Within r2SCAN+rVV10, orthorhombic PbBr$_{2}$ is found to have a volume of 30.2 Å³/atom. In experiments on it, the volume is 30.34 Å³/atom (diffraction).
CuSCN (Pbca) was studied in B3LYP, where its volume equals 18.0 Å³/atom. Experiment gives CuSCN (Pbca) a volume of 16.53 Å³/atom (diffraction).